Simulation summary

LiAlSbN3 [P21, monoclinic] | DFT-HSE06 | calculated band gap 3.35 eV
K2Ru3Ge3 [P-6m2] | r2SCAN+rVV10 | density 5.26 g/cm³ | energy above competing phases 115 meV/atom | cohesive energy 4.36 eV/atom | states at Fermi level 0.46 per eV per atom
K2LiAlH6 [Fm-3m] | r2SCAN+rVV10 | net moment 0.00 μB per atom
KBeBr2Cl [C2/m, monoclinic] | r2SCAN+rVV10 (remark: without LO-TO splitting) | top optical phonon 591 cm⁻¹
GaSi3P [R3m, rhombohedral] | DFT-r2SCAN | hole mass in the heaviest direction 0.60 mₑ | holes' distance to the next band at their edge 0.03 eV | electrons' least distance to the next band, among the states near their edge 0.20 eV | holes' least distance to the next band, among the states near their edge 0.00 eV | distance from the electrons' edge to the other spin's 0.00 eV | distance from the holes' edge to the other spin's 0.00 eV
Zn2FeTaO6 [R3, rhombohedral] | r2SCAN+U | calculated band gap 2.74 eV
Mg3ZnO4 [Cmmm, orthorhombic] | r2SCAN, averaged at 300 K | mean hole mass 3.39 mₑ
HgInCl4 [P-1] | r2SCAN+rVV10 | density 4.63 g/cm³ | energy above competing phases 30 meV/atom | cohesive energy 2.63 eV/atom
CsIF6 (cesium hexafluoroiodate(V)) [R-3, rhombohedral] | r2SCAN+rVV10 | density 4.34 g/cm³ | cohesive energy 3.03 eV/atom
BiCrO3 (bismuth chromite) [R3c, rhombohedral] | DFT-r2SCAN | energy of formation -1.84 eV per atom
RbAuC4 [P6/mmm, hexagonal] | r2SCAN+rVV10, from the optical spectrum | plasma energy of the free electrons 3.62 eV
KTlO [Pnma] | DFT-r2SCAN | net moment 0.00 μB per atom
MnNiSbAs [P3m1, trigonal] | DFT-r2SCAN | root-mean-square Fermi velocity 4.82 10⁵ m/s
calcite-type aluminum orthoborate | DFT-HSE06 | net moment 0.00 μB per atom
Zn2P2Se6 (zinc phosphorus triselenide) [R-3, rhombohedral] | DFT-HSE06 | calculated band gap 2.14 eV
TlLaCd2Se4 [P-3m1, trigonal], carriers: electrons | a model fitted to full electron-phonon transport (PBEsol, on bands fitted to HSE06's) | best power factor with electrons, as a mean over directions, by a model fitted to full matrix elements 3.9 μW/(cm K²)
LaAlSi [I41md, tetragonal] | DFT-r2SCAN | spin polarisation of the current, negative for the minority spin 0.0 %
MgIn2Se4 (magnesium indium selenide) [I-4, tetragonal] | a fit to the RPA's screening (on r2SCAN's bands) | inverse range of the screening 1.16 Å⁻¹
Li2PtH4 [I4/mmm, tetragonal] | r2SCAN+rVV10 | shear modulus 16.2 GPa | Young's modulus 42.4 GPa
AgBiSeCl2 [Cmcm, orthorhombic] | r2SCAN+D4 | calculated band gap 1.37 eV
LiScP2O7 [C2] | DFT-r2SCAN | volume 11.3 Å³ per atom [experiment: LiScP2O7 (P21): volume = 12.46 Å³/atom (diffraction)]
HgAl2S4 [I-4] | HSE06+D3 | net moment 0.00 μB per atom
SiBr2 (silicon dibromide) [Pnma, orthorhombic] | r2SCAN+D4 | volume 32.9 Å³ per atom [experiment: SiBr2 (C2/c): volume = 34.42 Å³/atom (250 K, diffraction)]
K2CaTiO4 [I-4] | DFT-r2SCAN | volume 18.0 Å³ per atom
Cs3Ag3Sb2 [R-3m] | DFT-PBEsol | net moment 0.00 μB per atom
Sb2Te3 (antimony(III) telluride) [P-3m1, trigonal] | DFT-HSE06 | calculated least direct gap 0.60 eV
ZrBr4 (zirconium tetrabromide) [I4/mmm, tetragonal] | derived from perturbation theory for the dielectric response (r2SCAN) | largest principal refractive index 2.19 | largest principal Born charge of Zr 6.48 e
CsLiCd2Bi2 [P-3m1, trigonal], temperature: 300, doping: 20 | r2SCAN with spin-orbit coupling | conductivity mass with 10²⁰ electrons per cm³ at 300 K 0.19 mₑ | conductivity mass with 10²⁰ holes per cm³ at 300 K 0.32 mₑ | peak power factor with holes at 300 K for 10 fs 18.0 μW/(cm K²) | peak power factor with holes at 300 K for 10 fs along the best axis 25.0 μW/(cm K²)
NaTlO [R-3m] | DFT-r2SCAN | electronic permittivity 5.89
RaSrAs2 [P-6m2, hexagonal] | DFT-HSE06 | calculated band gap 0.55 eV
BeAsP [P21] | DFT-HSE06 | volume 18.7 Å³ per atom
Li2PtSe2 [Immm, orthorhombic] | r2SCAN+rVV10 | energy of formation -0.84 eV per atom